Relaxed structures from a DFT study of W on Pb's site in PbZrO3 (Pbam)

They can include metastable forms and reference structures, such as a clean host or a free molecule. Learned potentials proposed many of the starting structures, and made any amorphous part.

A periodic cell (O48Pb15WZr16, charge +2, atomic moments summing to 1.8 μB), relaxed in r2SCAN with forces of up to 0.20 eV/Å left:
80
Lattice="-5.9157 0 8.2202 5.9157 0 8.2202 0 11.8259 0" pbc="T T T"
O -0.28 9.141 1.976
O 0.109 2.839 2.137
Zr 1.469 4.426 2.056
Zr -1.403 7.398 2.053
O 0.044 5.944 2.337
O 0.241 0.34 2.659
W 0.559 1.805 4.03
O -1.438 1.771 4.128
Pb -1.771 4.605 4.122
Pb 1.729 7.43 4.123
O -1.676 7.766 4.13
O 1.34 10.002 4.136
Pb -1.178 10.213 4.085
O 1.536 3.488 4.19
O 0.363 0.485 5.556
O 2.977 5.822 5.716
O -2.898 5.861 5.86
O 0.065 5.983 5.938
Zr 1.568 10.435 6.135
O 3.175 11.679 6.143
Zr 4.375 1.503 6.16
Zr 1.444 4.448 6.214
Zr -1.404 7.417 6.204
Zr -4.373 10.368 6.2
O -2.81 11.712 6.158
Zr -1.562 1.486 6.252
O -0.277 9.162 6.292
O -3.192 8.679 6.409
O 2.717 8.736 6.407
O -2.889 2.984 6.521
O 0.012 2.993 6.506
O 3.07 3.026 6.571
Pb -4.677 1.495 8.142
O -1.146 1.044 8.226
Pb 1.217 1.584 8.233
Pb -1.691 4.343 8.218
Pb 4.157 4.4 8.234
O 1.75 4.854 8.222
O 4.13 7.084 8.231
Pb -4.183 7.484 8.224
Pb 1.722 7.505 8.244
Pb 4.633 10.348 8.157
O 1.134 10.665 8.194
O 4.784 1.133 8.256
O -4.27 4.788 8.283
O -1.775 7.112 8.256
Pb -1.292 10.336 8.279
O -4.764 10.69 8.284
O -2.836 3.018 9.934
O 0.095 2.918 9.951
O 3.027 3.011 9.971
O -3.226 8.705 10.095
O 2.707 8.669 10.094
Zr 4.3 1.474 10.208
O -0.228 9.04 10.156
Zr -1.534 1.485 10.306
Zr 1.409 4.471 10.306
Zr -1.457 7.416 10.314
Zr -4.357 10.423 10.339
Zr 1.525 10.382 10.259
O 3.106 11.682 10.345
O -2.771 11.686 10.384
O -0.043 5.925 10.518
O 0.124 0.092 10.644
O 3.015 5.866 10.657
O -2.961 5.812 10.796
O -1.291 1.804 12.348
O 1.567 4.09 12.347
Pb 1.783 7.506 12.325
Pb -1.148 10.351 12.319
Pb 1.168 1.468 12.38
Pb -1.544 4.586 12.367
O -1.668 7.787 12.355
O 1.401 10.05 12.353
O 0.15 0.117 14.115
O -0.041 5.919 14.189
Zr 1.416 4.472 14.406
Zr -1.449 7.418 14.385
O -0.203 9.031 14.589
O 0.119 2.89 14.659

A periodic cell (O48Pb15WZr16, charge +2, atomic moments summing to 1.8 μB), relaxed in r2SCAN:
80
Lattice="-5.9157 0 8.2202 5.9157 0 8.2202 0 11.8259 0" pbc="T T T"
O 0.002 2.972 1.522
O -0.293 9.14 1.917
Zr -1.388 7.335 2.032
Zr -1.474 1.531 2.058
Zr 1.445 4.325 2.099
O 0.073 5.921 2.306
O 0.491 0.454 2.812
Pb 1.745 7.354 4.002
O -1.207 1.941 4.138
O 1.394 3.413 4.07
O -1.651 7.729 4.102
O 1.323 9.918 4.086
Pb -1.219 10.151 4.065
Pb -1.755 4.513 4.182
W 0.79 1.461 4.511
O 2.544 0.393 5.637
O -0.047 0.053 5.652
O 2.858 5.876 5.667
O -3.017 5.971 5.827
O -0.078 5.768 5.919
O -3.054 0.059 6.077
Zr 4.293 1.432 6.119
Zr 1.524 10.35 6.095
Zr -1.641 1.46 6.246
Zr 1.465 4.388 6.162
Zr -1.405 7.362 6.174
Zr -4.421 10.335 6.176
O 0.366 2.562 6.303
O -0.14 9.007 6.318
O -2.747 3.139 6.382
O 3.276 3.201 6.35
O -3.074 8.793 6.444
O 2.851 8.838 6.397
Pb -4.742 1.548 8.145
O -1.154 1.127 8.201
O 4.65 1.059 8.199
O 1.678 4.663 8.167
O -4.171 4.762 8.241
O -1.752 7.045 8.222
O 4.147 7.076 8.205
Pb -4.16 7.454 8.171
Pb 1.768 7.479 8.246
Pb 4.685 10.269 8.207
O 1.256 10.672 8.174
Pb 1.247 1.52 8.33
Pb -1.772 4.406 8.302
Pb 4.25 4.356 8.251
Pb -1.221 10.305 8.292
O -4.792 10.684 8.286
O -2.877 2.955 9.919
O 0.102 2.874 10.015
O 3.067 2.968 10.062
O -3.199 8.685 10.056
O 2.724 8.659 10.066
O -0.21 9.036 10.093
Zr -1.534 1.473 10.287
Zr 1.427 4.434 10.277
Zr -1.427 7.352 10.286
Zr -4.31 10.398 10.318
Zr 1.626 10.414 10.258
O -2.662 11.578 10.322
O 0.046 5.954 10.424
O 3.251 11.658 10.412
O 0.154 0.06 10.574
O 2.996 5.878 10.573
O -2.937 5.784 10.691
Pb -1.114 10.33 12.148
Pb 1.788 7.424 12.236
O -1.247 1.8 12.312
O 1.559 4.1 12.333
O -1.631 7.731 12.314
O 1.405 10.025 12.324
Pb 1.133 1.523 12.423
Pb -1.574 4.483 12.488
O -0.115 11.75 14.066
O -0.155 5.785 14.206
Zr 1.424 4.474 14.402
Zr -1.448 7.408 14.351
O 0.2 2.777 14.569
O -0.084 8.872 14.63

A periodic cell (O48Pb15WZr16), relaxed in r2SCAN with forces of up to 0.11 eV/Å left:
80
Lattice="-5.9157 0 8.2202 5.9157 0 8.2202 0 11.8259 0" pbc="T T T"
O -0.249 9.176 1.927
Zr -1.398 7.403 2.052
Zr 1.486 10.38 2.107
O -0.145 3.064 2.199
O 0.067 6.05 2.316
O 0.224 0.4 2.516
W 1.511 1.943 2.764
Pb -1.724 4.372 4.026
O -1.789 1.784 4.127
O 1.666 3.598 4.074
O -1.666 7.779 4.116
O 1.286 10.024 4.132
Pb 1.776 7.403 4.153
Pb -1.174 10.223 4.255
O 3.013 5.768 5.712
O -2.903 5.852 5.803
O 0.057 5.873 5.907
O -2.884 11.692 6.041
Zr -1.475 1.424 6.102
Zr 1.468 4.346 6.058
Zr 1.574 10.406 6.142
O -0.019 11.782 6.084
Zr 4.414 1.472 6.157
Zr -1.413 7.287 6.158
Zr -4.379 10.333 6.198
O 3.119 11.689 6.16
O 2.709 8.653 6.34
O -0.255 9.003 6.294
O -3.186 8.663 6.382
O -2.851 3.033 6.453
O 0.027 2.927 6.566
O 3.001 2.918 6.6
Pb -4.53 1.463 8.008
Pb -1.636 4.221 8.086
O 1.732 4.809 8.15
Pb -1.145 10.347 8.094
O 4.81 1.145 8.248
Pb 1.308 1.608 8.152
Pb 4.124 4.34 8.212
O -4.215 4.756 8.207
O -1.773 7.078 8.219
O 4.149 7.101 8.219
Pb -4.141 7.429 8.202
Pb 1.733 7.481 8.211
Pb 4.631 10.419 8.165
O 1.242 10.458 8.219
O -1.452 1.192 8.257
O -4.719 10.7 8.27
O 0.115 2.91 9.913
O 2.984 2.969 9.858
O 2.717 8.642 10.107
O -3.14 8.843 10.08
O -0.186 8.988 10.107
O -2.742 3.099 10.246
Zr -4.457 4.494 10.206
Zr 1.437 4.476 10.225
Zr -1.401 1.456 10.288
Zr 4.339 1.456 10.304
Zr -1.429 7.411 10.277
Zr 1.536 10.323 10.274
O 3.055 11.692 10.323
O -0.005 5.928 10.457
O 0.041 0.003 10.582
O -3.178 0.329 10.649
O 3.051 5.825 10.587
O -2.968 5.936 10.73
Pb -1.643 4.477 12.189
O 1.616 4.039 12.283
Pb 1.801 7.416 12.305
O -1.616 7.762 12.339
Pb 1.266 1.479 12.417
O -1.246 1.839 12.366
O 1.332 9.971 12.35
Pb -1.109 10.281 12.402
O 0.048 11.824 14.043
O 0.078 6 14.223
Zr 1.432 4.452 14.349
Zr -1.426 7.36 14.38
O 0.086 2.923 14.578
O -0.244 9.04 14.577

A periodic cell (O48Pb15WZr16), relaxed in r2SCAN with forces of up to 0.22 eV/Å left:
80
Lattice="-5.9157 0 8.2202 5.9157 0 8.2202 0 11.8259 0" pbc="T T T"
O -0.209 9.057 1.918
O 0.278 2.697 2.007
Zr -1.409 7.398 2.075
O -0.08 5.791 2.289
O 0.178 0.234 2.719
O -1.752 1.289 4.103
W 0.318 1.967 4.109
O 1.449 3.635 4.107
Pb -1.568 4.371 4.122
Pb 1.776 7.443 4.1
O -1.753 7.67 4.108
O 1.5 9.955 4.107
Pb -1.196 10.562 4.105
O 0.167 0.227 5.507
O 2.877 5.89 5.695
O -0.095 5.779 5.919
O -3.169 6.104 6.002
Zr -1.413 7.402 6.141
Zr 1.555 10.41 6.107
Zr -1.541 1.507 6.173
Zr 4.409 1.486 6.16
O 0.285 2.696 6.212
Zr 1.496 4.421 6.152
Zr -4.373 10.368 6.192
O 3.092 11.752 6.179
O -2.711 3.176 6.273
O -0.202 9.05 6.296
O -2.878 11.736 6.288
O 3.229 3.133 6.425
O 2.78 8.755 6.438
O -3.071 8.804 6.531
Pb -4.154 7.441 8.103
O -1.077 1.142 8.203
O 4.841 1.145 8.23
Pb -4.646 1.46 8.227
Pb 1.267 1.457 8.202
Pb -1.698 4.445 8.238
Pb 4.213 4.449 8.206
O 1.723 4.672 8.173
O -1.747 7.003 8.225
O 4.169 7.005 8.21
Pb -1.313 10.341 8.218
Pb 4.603 10.342 8.22
O 1.102 10.738 8.164
O -4.197 4.665 8.259
Pb 1.764 7.438 8.332
O -4.813 10.742 8.27
O 2.835 8.794 9.915
O 0.236 2.783 10.039
O -2.698 3.122 10.003
O -3.145 8.749 10.002
O 3.188 3.158 10.145
O -0.119 8.925 10.076
O 3.057 11.72 10.137
Zr 1.545 10.372 10.241
Zr -1.507 1.487 10.276
Zr 4.373 1.506 10.257
Zr -4.421 4.42 10.282
Zr 1.432 4.457 10.278
Zr -1.46 7.414 10.275
Zr -4.361 10.413 10.327
O -2.812 11.739 10.26
O -0.171 5.789 10.416
O 2.757 6.094 10.431
O 0.059 0.003 10.659
O -3.035 5.886 10.735
Pb 1.158 1.526 12.341
O -1.268 1.808 12.328
O 1.395 4.19 12.327
Pb -1.527 4.529 12.336
Pb 1.796 7.352 12.319
O -1.675 7.744 12.327
O 1.466 10.033 12.327
Pb -1.103 10.417 12.317
O 0.05 11.821 13.995
O -0.183 5.776 14.235
Zr 1.433 4.461 14.377
Zr -1.46 7.418 14.379
O 0.254 2.771 14.601
O -0.105 8.912 14.584

A periodic cell (O48Pb15WZr16, charge -2, atomic moments summing to 1.8 μB), relaxed in r2SCAN with forces of up to 0.15 eV/Å left:
80
Lattice="-5.9157 0 8.2202 5.9157 0 8.2202 0 11.8259 0" pbc="T T T"
O 0.07 2.905 1.667
O -0.21 9.017 1.82
Zr 1.419 4.407 2.039
Zr -1.422 7.367 2.03
Zr -1.427 1.442 2.113
O 0.005 5.907 2.073
O 0.019 11.81 2.275
O 1.654 4.305 4.037
Pb -1.157 10.386 3.978
O -1.695 1.771 4.08
Pb -1.773 4.359 4.108
Pb 1.818 7.303 4.115
O -1.628 7.769 4.075
O 1.307 9.935 4.065
O 0.057 0.043 5.723
O -2.877 5.846 5.753
O 3.008 5.938 5.76
O 3.001 11.749 5.767
W 1.559 1.549 5.863
O 0.1 6.049 5.966
Zr -1.485 1.461 6.136
Zr 4.393 1.457 6.111
O -0.009 3.004 6.053
O 3.081 3.1 6.12
Zr 1.453 4.468 6.127
Zr -1.4 7.393 6.13
Zr 1.513 10.34 6.099
O -2.913 11.767 6.075
Zr -4.358 10.341 6.152
O 2.754 8.701 6.334
O -3.166 8.678 6.372
O -0.212 9.052 6.381
O -2.86 3.007 6.48
Pb 1.738 7.431 8.141
O 4.642 1.127 8.164
O -1.144 1.172 8.213
Pb -4.713 1.534 8.157
Pb -1.771 4.326 8.22
O -4.127 4.81 8.184
O 1.779 4.774 8.182
O -1.74 7.074 8.177
O 4.142 7.054 8.189
Pb -4.149 7.433 8.242
Pb -1.224 10.329 8.236
O -4.723 10.631 8.201
O 1.245 10.613 8.191
Pb 4.217 4.381 8.309
Pb 4.736 10.336 8.268
Pb 1.446 1.34 8.623
O -2.851 3.025 9.961
O 3.134 3.079 9.958
O -3.126 8.735 9.991
O 2.734 8.651 10.027
O -0.19 9.031 10.016
O 0.041 2.996 10.061
Zr 1.427 4.449 10.249
Zr -1.404 7.376 10.241
Zr -1.532 1.464 10.256
Zr 1.563 10.318 10.269
Zr -4.346 10.393 10.289
O -2.84 11.729 10.334
O 0.117 6.018 10.399
O 3.144 11.616 10.41
O -2.888 5.883 10.513
O 3.027 5.86 10.633
O 0.005 11.782 10.677
Pb 1.214 1.462 12.325
O -1.241 1.847 12.282
O 1.667 4.051 12.312
Pb -1.807 4.422 12.303
Pb 1.815 7.356 12.313
O -1.602 7.723 12.29
O 1.373 9.96 12.313
Pb -1.152 10.351 12.303
O 0.058 0.01 13.995
O 0.066 5.953 14.199
Zr 1.442 4.439 14.369
Zr -1.395 7.387 14.356
O 0.139 2.874 14.635
O -0.19 9.021 14.574

A periodic cell (O48Pb15WZr16, charge -4), relaxed in r2SCAN with forces of up to 0.30 eV/Å left:
80
Lattice="-5.9157 0 8.2202 5.9157 0 8.2202 0 11.8259 0" pbc="T T T"
O 0.075 2.853 1.803
O -0.182 8.989 1.803
O -0.161 5.812 1.917
Zr 1.373 4.401 2.095
Zr -1.472 7.389 2.063
O -0.016 11.816 2.324
Pb -1.209 10.396 3.988
O -1.746 1.75 4.076
O 1.55 4.554 4.076
O -1.626 7.732 4.104
O 1.317 9.908 4.071
Pb -1.767 4.192 4.203
Pb 1.755 7.215 4.263
O 2.993 11.771 5.517
O -0.025 0 5.64
W 1.507 1.5 5.915
O -0.037 3.004 5.885
O 3.039 3.074 5.874
O -3.053 6.01 5.9
O 2.914 5.973 5.901
O -3.041 0.063 6.058
O 0.019 5.97 6.051
Zr -1.431 7.347 6.139
Zr 1.497 10.423 6.13
Zr 4.328 1.416 6.168
Zr -1.452 1.453 6.167
O -2.795 3.148 6.214
Zr 1.444 4.423 6.222
Zr -4.387 10.347 6.153
O 2.802 8.755 6.278
O -0.171 8.984 6.401
O -3.024 8.883 6.558
Pb 1.668 7.677 8.148
O 4.745 1.132 8.191
O -1.636 1.619 8.225
O -4.155 4.538 8.218
O 1.783 4.749 8.23
O 4.103 7.14 8.225
O -1.667 7.18 8.212
Pb -1.402 10.037 8.246
O 1.444 10.242 8.217
O -4.753 10.735 8.22
Pb -4.699 1.505 8.253
Pb -1.77 4.105 8.255
Pb -4.088 7.377 8.32
Pb 4.766 10.298 8.259
Pb 4.254 4.564 8.442
Pb 1.611 1.311 8.453
O -3.034 8.907 9.845
O -0.008 3.029 10.104
O 3.222 3.224 10.129
O -0.194 8.98 10.052
O 2.698 8.657 10.178
Zr 4.399 1.439 10.316
Zr -1.48 1.452 10.298
O -2.811 3.149 10.295
Zr 1.418 4.434 10.257
Zr -1.426 7.336 10.295
Zr -4.379 10.438 10.348
Zr 1.524 10.417 10.273
O 0.07 5.998 10.445
O -3.119 6.095 10.358
O -2.908 11.815 10.397
O 3.214 11.516 10.527
O 2.933 5.941 10.619
O -0.077 11.75 10.647
Pb 1.763 7.365 12.158
O -1.218 1.859 12.319
O 1.577 4.111 12.333
Pb -1.804 4.237 12.285
O -1.655 7.663 12.318
O 1.372 9.976 12.338
Pb -1.229 10.391 12.319
Pb 1.226 1.563 12.57
O -0.073 11.754 14.004
O -0.083 5.852 14.332
Zr 1.414 4.485 14.391
Zr -1.439 7.383 14.384
O 0.202 2.763 14.54
O -0.124 8.947 14.641

A periodic cell (O48Pb15WZr16, charge -3, atomic moments summing to 0.9 μB), relaxed in r2SCAN with forces of up to 0.23 eV/Å left:
80
Lattice="-5.9157 0 8.2202 5.9157 0 8.2202 0 11.8259 0" pbc="T T T"
O 0.007 3.035 1.595
O -0.152 8.967 1.859
O 0.309 0.328 2.043
Zr -1.45 1.496 2.108
Zr 1.403 4.382 2.069
Zr -1.394 7.375 2.06
Zr 1.435 10.368 2.127
O 0.062 5.951 2.193
W 0.303 0.223 4.131
O -1.06 1.965 4.097
O 1.62 4.121 4.12
Pb -1.797 4.545 4.141
Pb 1.816 7.295 4.139
O -1.584 7.496 4.128
Pb -1.653 10.319 4.12
O 1.834 10.363 4.16
O 2.998 5.889 5.739
O -2.904 5.859 5.848
Zr -1.429 1.429 6.094
O 0.074 5.971 6.053
O -2.931 11.822 6.14
O 0.347 0.276 6.224
Zr 4.341 1.44 6.188
Zr 1.405 4.379 6.168
Zr -1.387 7.393 6.198
Zr -4.388 10.373 6.169
Zr 1.51 10.352 6.194
O -0.182 9.035 6.319
O 3.205 11.6 6.303
O -2.81 3.045 6.378
O 3.055 3.022 6.436
O 2.733 8.647 6.439
O -3.204 8.657 6.363
O 0.028 3.004 6.622
Pb -1.724 4.263 8.141
Pb 4.614 10.386 8.122
O -1.207 1.171 8.249
O 4.713 1.16 8.211
Pb -4.716 1.451 8.199
O -4.143 4.804 8.233
O 1.755 4.812 8.228
O -1.755 7.082 8.241
O 4.145 7.061 8.232
Pb 1.731 7.449 8.242
O -4.736 10.578 8.18
Pb 1.169 1.501 8.273
Pb 4.183 4.3 8.305
Pb -4.18 7.457 8.268
O 1.237 10.536 8.316
Pb -1.306 10.392 8.384
O -2.85 3.033 10.042
O 3.079 3.04 10.035
O -3.174 8.687 10.048
O 0.089 2.904 10.079
O 2.725 8.653 10.127
O -0.264 9.073 10.111
O -2.768 11.626 10.164
Zr -1.588 1.425 10.276
Zr 1.407 4.454 10.275
Zr -1.438 7.395 10.287
Zr 1.536 10.363 10.33
O 3.051 11.785 10.444
O 0.037 5.983 10.464
O 0.111 0.11 10.566
O 3.004 5.845 10.62
O -2.934 5.908 10.723
Pb 1.086 1.511 12.341
O -1.351 1.74 12.34
O 1.617 4.127 12.342
Pb -1.849 4.404 12.312
Pb 1.824 7.391 12.369
O -1.647 7.805 12.353
O 1.129 9.992 12.357
Pb -1.293 10.276 12.385
O 0.11 0.117 14.097
O 0.063 5.989 14.237
Zr 1.423 4.432 14.416
Zr -1.428 7.371 14.414
O 0.084 2.905 14.603
O -0.293 9.086 14.583

A periodic cell (O48Pb15WZr16, charge -3, atomic moments summing to 0.9 μB), relaxed in r2SCAN with forces of up to 0.26 eV/Å left:
80
Lattice="-5.9157 0 8.2202 5.9157 0 8.2202 0 11.8259 0" pbc="T T T"
O -0.147 8.969 1.744
Zr -1.409 1.455 2.035
Zr 1.443 4.492 2.049
Zr -1.442 7.367 2.075
Zr 1.494 10.312 2.107
O -0.007 3.042 2.24
O 0.019 6.005 2.201
W 1.511 1.539 2.313
O 0.024 11.807 2.525
Pb -1.769 4.194 3.997
O -1.657 1.773 4.122
Pb 1.775 7.204 4.058
O -1.645 7.757 4.128
O 1.573 4.545 4.163
O 1.354 9.871 4.154
Pb -1.224 10.445 4.23
O -2.994 5.955 5.861
O -2.74 11.563 5.884
O -0.027 11.781 5.876
O 2.989 11.823 6.038
Zr -1.48 1.443 6.103
Zr 4.416 1.441 6.142
O 2.805 6.11 6.058
Zr 1.548 10.417 6.109
O 3.142 3.168 6.159
Zr 1.399 4.395 6.152
Zr -1.443 7.385 6.165
Zr -4.376 10.367 6.167
O -2.704 3.189 6.332
O -0.137 5.806 6.276
O 0.102 2.85 6.437
O -3.17 8.69 6.368
O -0.142 8.958 6.442
O 2.91 8.909 6.602
Pb -4.339 1.305 7.914
Pb -1.65 4.522 8.004
Pb 1.841 7.394 8.121
O -1.169 1.129 8.227
Pb 1.244 1.491 8.225
O 4.312 1.585 8.207
Pb 4.176 4.129 8.197
O 1.783 4.583 8.23
O -4.134 4.706 8.233
O -1.783 7.07 8.228
O 4.229 7.106 8.243
Pb 4.564 10.103 8.181
Pb -1.159 10.284 8.196
O -4.509 10.594 8.235
O 1.175 10.748 8.225
Pb -4.181 7.484 8.276
O 2.896 8.875 9.899
O -0.127 8.963 10.024
O 0.205 2.772 10.12
O -3.09 8.765 10.054
Zr -1.604 1.443 10.241
O 3.149 3.156 10.217
Zr 1.425 4.465 10.27
Zr -1.414 7.38 10.296
Zr 1.552 10.353 10.279
O 2.913 0.054 10.413
O -0.062 5.855 10.365
O -2.879 3.118 10.496
O -3.017 6.027 10.555
O 2.865 6.014 10.59
O -0.057 11.776 10.651
O -2.968 11.759 10.764
Pb 1.225 1.539 12.116
O -1.248 1.849 12.328
O 1.592 4.118 12.334
O 1.353 9.963 12.322
Pb -1.196 10.393 12.313
Pb -1.789 4.227 12.383
O -1.639 7.694 12.358
Pb 1.791 7.329 12.462
O -0.077 11.743 14.023
O 0.048 5.963 14.236
Zr 1.427 4.424 14.396
Zr -1.413 7.346 14.395
O 0.042 2.975 14.562
O -0.144 8.963 14.695

A periodic cell (O48Pb15WZr16, charge +1, atomic moments summing to 0.9 μB), relaxed in r2SCAN with forces of up to 0.13 eV/Å left:
80
Lattice="-5.9157 0 8.2202 5.9157 0 8.2202 0 11.8259 0" pbc="T T T"
O -0.256 9.176 1.939
Zr 1.434 4.602 2.035
O 0.006 2.978 2.073
Zr -1.438 7.428 2.055
Zr 1.477 10.341 2.108
O 0.052 6.047 2.276
O 0.204 0.357 2.586
W 1.509 1.812 2.829
O 1.623 3.621 4.035
O -1.743 1.804 4.12
Pb -1.808 4.385 4.065
O -1.665 7.777 4.122
O 1.291 10.001 4.14
Pb 1.775 7.457 4.232
Pb -1.189 10.228 4.264
O 3.03 5.745 5.729
O -2.904 5.85 5.827
O 0.071 5.894 5.915
Zr 1.451 4.342 6.047
Zr -1.491 1.437 6.099
O -2.903 11.728 6.078
O -0.013 11.797 6.084
Zr 4.395 1.477 6.156
Zr -1.407 7.299 6.167
Zr -4.381 10.341 6.201
Zr 1.56 10.412 6.15
O 3.129 11.671 6.175
O 2.685 8.631 6.328
O -0.249 9.009 6.298
O -3.178 8.677 6.392
O -2.856 3.036 6.453
O 0.014 2.933 6.558
O 2.986 2.918 6.582
Pb -4.567 1.435 8.063
Pb 1.239 1.583 8.107
Pb -1.677 4.243 8.101
Pb -1.166 10.358 8.088
Pb 4.1 4.366 8.182
O -4.217 4.764 8.247
O 1.722 4.802 8.161
O -1.775 7.071 8.23
O 4.131 7.101 8.222
Pb -4.142 7.454 8.187
Pb 1.711 7.471 8.214
Pb 4.598 10.433 8.169
O 1.23 10.482 8.227
O 4.809 1.127 8.254
O -1.366 1.159 8.267
O -4.724 10.724 8.282
O 3.034 3.029 9.926
O 0.085 2.928 9.952
O 2.723 8.663 10.097
O -3.151 8.817 10.075
O -0.188 8.999 10.128
O -2.885 2.987 10.176
Zr 1.423 4.493 10.229
Zr -1.375 1.474 10.291
Zr 4.306 1.471 10.297
Zr -1.426 7.427 10.285
Zr 1.535 10.332 10.281
O 3.069 11.693 10.312
O -0.008 5.942 10.482
O 0.041 0.015 10.604
O 3.015 5.869 10.604
O -3.152 0.287 10.683
O -2.954 5.898 10.73
Pb -1.628 4.507 12.236
O 1.619 4.065 12.303
Pb 1.781 7.412 12.333
O -1.64 7.757 12.349
Pb 1.256 1.487 12.446
O -1.261 1.841 12.367
O 1.342 9.996 12.359
Pb -1.109 10.291 12.407
O 0.061 0.024 14.059
O 0.067 5.991 14.217
Zr 1.417 4.444 14.377
Zr -1.423 7.372 14.395
O 0.067 2.928 14.583
O -0.238 9.045 14.58

A periodic cell (O48Pb15WZr16, charge +1, atomic moments summing to 0.9 μB), relaxed in r2SCAN:
80
Lattice="-5.9157 0 8.2202 5.9157 0 8.2202 0 11.8259 0" pbc="T T T"
O -0.266 9.134 1.926
O 0.178 2.785 1.998
Zr -1.397 7.407 2.036
Zr 1.467 4.425 2.062
O 0.037 5.925 2.253
O 0.226 0.277 2.712
O -1.693 1.568 4.091
W 0.396 1.886 4.114
O 1.44 3.622 4.107
Pb -1.821 4.593 4.124
Pb 1.762 7.441 4.086
O -1.669 7.728 4.1
O 1.4 9.947 4.099
Pb -1.159 10.365 4.075
O 0.226 0.274 5.493
O 2.955 5.829 5.669
O -2.938 5.894 5.797
O 0.014 5.907 5.947
Zr 4.396 1.486 6.143
Zr 1.468 4.437 6.147
Zr 1.556 10.426 6.098
O 3.121 11.72 6.124
Zr -1.535 1.488 6.175
O 0.21 2.777 6.24
Zr -1.4 7.418 6.165
Zr -4.363 10.365 6.183
O -2.833 11.698 6.215
O -0.244 9.116 6.289
O -2.783 3.076 6.42
O -3.167 8.684 6.412
O 2.73 8.718 6.383
O 3.156 3.073 6.483
O -1.087 1.099 8.202
O 4.834 1.104 8.215
Pb -4.65 1.494 8.192
Pb 1.257 1.506 8.221
Pb -1.744 4.39 8.214
Pb 4.164 4.395 8.222
O -4.181 4.773 8.242
O 1.749 4.789 8.184
O -1.786 7.049 8.224
O 4.129 7.052 8.201
Pb -4.177 7.48 8.206
Pb 1.734 7.486 8.213
Pb -1.289 10.373 8.248
Pb 4.626 10.368 8.17
O 1.132 10.702 8.16
O -4.786 10.711 8.262
O -2.783 3.055 9.931
O 0.173 2.851 10.004
O 3.101 3.046 9.978
O -3.203 8.707 10.045
O 2.724 8.664 10.03
O -0.186 8.999 10.086
Zr 4.372 1.482 10.236
Zr 1.55 10.374 10.234
O 3.129 11.65 10.203
Zr -1.514 1.492 10.278
Zr 1.426 4.455 10.264
Zr -1.437 7.415 10.276
Zr -4.357 10.434 10.322
O -2.778 11.706 10.299
O -0.043 5.894 10.469
O 0.107 0.043 10.626
O 2.995 5.883 10.624
O -2.95 5.818 10.747
Pb 1.189 1.502 12.349
O -1.279 1.796 12.321
O 1.584 4.094 12.321
Pb -1.542 4.581 12.335
Pb 1.802 7.486 12.298
O -1.661 7.758 12.32
O 1.445 10.04 12.319
Pb -1.104 10.396 12.31
O 0.09 0.026 14.013
O -0.073 5.865 14.174
Zr 1.423 4.46 14.386
Zr -1.441 7.42 14.363
O 0.207 2.818 14.605
O -0.165 8.979 14.558

A periodic cell (O48Pb15WZr16, charge +1, atomic moments summing to 0.9 μB), relaxed in r2SCAN with forces of up to 0.17 eV/Å left:
80
Lattice="-5.9157 0 8.2202 5.9157 0 8.2202 0 11.8259 0" pbc="T T T"
O 0.282 2.82 1.94
O -0.228 9.118 1.895
Zr -1.411 7.442 2.048
O -0.076 5.84 2.308
O 0.182 0.358 2.711
W 0.399 2.174 3.865
O 1.598 3.746 4.009
Pb -1.591 4.502 4.027
Pb 1.8 7.48 4.122
O -1.7 7.696 4.114
O 1.305 10.028 4.128
Pb -1.129 10.52 4.071
O -1.525 1.483 4.158
O 2.841 5.881 5.746
O 0.256 2.57 5.814
O -0.141 5.687 5.889
O -3.192 6.133 5.98
O -0.253 11.55 6.045
Zr 4.361 1.473 6.143
Zr 1.501 4.394 6.126
Zr -1.402 7.34 6.137
O 2.956 11.823 6.118
Zr -1.603 1.424 6.241
Zr -4.422 10.358 6.171
Zr 1.536 10.4 6.151
O -3.128 0.116 6.263
O 3.188 3.122 6.431
O -2.721 3.157 6.359
O 2.812 8.75 6.418
O -0.041 8.794 6.503
O -2.983 8.899 6.513
Pb -4.126 7.451 8.045
Pb -1.216 10.276 8.049
O 4.789 1.135 8.222
O -1.092 1.377 8.23
Pb -4.641 1.458 8.159
Pb -1.673 4.399 8.19
Pb 4.217 4.462 8.16
O 1.631 4.614 8.152
O -4.155 4.754 8.222
O -1.753 7.009 8.235
O 4.181 7.018 8.215
Pb 1.731 7.505 8.222
Pb 4.651 10.3 8.159
O 1.22 10.689 8.237
O -4.813 10.763 8.282
Pb 1.27 1.377 8.358
O -2.658 3.207 10.019
O 2.822 8.769 9.981
O 3.2 3.145 10.101
O -3.133 8.798 10.094
O -0.098 8.923 10.064
Zr 4.331 1.483 10.185
O 0.304 2.735 10.168
Zr -4.396 4.553 10.216
O 2.958 0.013 10.252
Zr -1.541 1.52 10.297
Zr 1.436 4.472 10.256
Zr -1.441 7.426 10.269
Zr 1.527 10.332 10.287
Zr -4.337 10.425 10.305
O -2.85 11.804 10.33
O -0.142 5.803 10.45
O 2.849 6.01 10.508
O 0.029 0.003 10.622
O -3.016 5.961 10.737
Pb 1.157 1.571 12.297
O -1.275 1.82 12.339
O 1.466 4.17 12.326
Pb -1.554 4.517 12.266
Pb 1.801 7.346 12.276
O -1.643 7.741 12.346
Pb -1.172 10.456 12.254
O 1.403 10.018 12.352
O -0.09 11.731 14.031
O -0.186 5.748 14.264
Zr 1.437 4.435 14.354
Zr -1.427 7.387 14.375
O 0.235 2.755 14.609
O -0.057 8.863 14.682
